Calculated properties

Q: What does r²SCAN+U+rVV10 give for Rb3FeCl5 (I422)?
A: The cell volume per atom is 30 Å³ per atom.

Q: What does r2SCAN give for Mg₂(BO₃)F (No. 62)?
A: The cell volume per atom is 10 Å³ per atom.
Measurements on it find a volume of 9.69 Å³/atom (diffraction).

Task: estimate the r2SCAN result for Sr2Au4In3Al (P-4m2).
Answer: cell volume per atom 24 Å³ per atom

Q: What does r²SCAN+rVV10 give for Ba₄GaBi₄ (No. 137)?
A: The cell volume per atom is 41 Å³ per atom.

Task: estimate the r2SCAN result for NbPd₃In₂ (No. 123).
Answer: cell volume per atom 17 Å³ per atom

Task: estimate the r2SCAN result for SrHg4F12 (Im-3).
Answer: cell volume per atom 19 Å³ per atom

Q: What does r²SCAN+rVV10 give for Na₅NbS₄Cl₂ (No. 38)?
A: The cell volume per atom is 25 Å³ per atom.

Task: estimate the r²SCAN+rVV10 result for C₁₂H₁₄O₁₀ (No. 2).
Answer: cell volume per atom 9 Å³ per atom

Task: estimate the r²SCAN+rVV10 result for K₂TlYCl₆ (No. 14).
Answer: cell volume per atom 30 Å³ per atom

Q: What does r²SCAN+U give for CoGeIrO₆ (No. 163)?
A: The cell volume per atom is 10 Å³ per atom.

Q: What does r2SCAN give for Nd₅As₄O₁₂Cl₃ (No. 13)?
A: The cell volume per atom is 16 Å³ per atom.

Task: estimate the r²SCAN+rVV10 result for Rb₃Cd₂Cl₄F₃ (No. 44).
Answer: cell volume per atom 24 Å³ per atom

Task: estimate the r2SCAN result for Au₄Sn₂BiSb (No. 139).
Answer: cell volume per atom 24 Å³ per atom

Task: estimate the r2SCAN result for Li₂CaUSe₄ (No. 10).
Answer: cell volume per atom 24 Å³ per atom

Task: estimate the r2SCAN result for Sr₅V₂N₆ (No. 15).
Answer: cell volume per atom 17 Å³ per atom

Task: estimate the r2SCAN result for NaPm(SO₄)₂ (No. 11).
Answer: cell volume per atom 13 Å³ per atom

Q: What does r²SCAN+rVV10 give for KAg₂PSe₄ (No. 121)?
A: The cell volume per atom is 25 Å³ per atom.

Q: What does r²SCAN+rVV10 give for Al₂SnTe (No. 122)?
A: The cell volume per atom is 30 Å³ per atom.

Task: estimate the r²SCAN+rVV10 result for C₈H₂₀I₄N₂O₂Pb (No. 15).
Answer: cell volume per atom 13 Å³ per atom
Experiment gives it a volume of 12.74 Å³/atom (100 K, diffraction).

Task: estimate the r2SCAN result for HfZr2IrAu2In3 (Amm2).
Answer: cell volume per atom 20 Å³ per atom

Task: estimate the r2SCAN result for Y₂CrPt₄Ge₃ (No. 115).
Answer: cell volume per atom 18 Å³ per atom

Task: estimate the r2SCAN result for Sc₂Pt₃AuSi₄ (No. 115).
Answer: cell volume per atom 17 Å³ per atom

Task: estimate the r2SCAN result for Zn3GaCr8S16 (R3m).
Answer: cell volume per atom 18 Å³ per atom

Q: What does r2SCAN give for Sc₃PtIn₃Sn₂ (No. 189)?
A: The cell volume per atom is 22 Å³ per atom.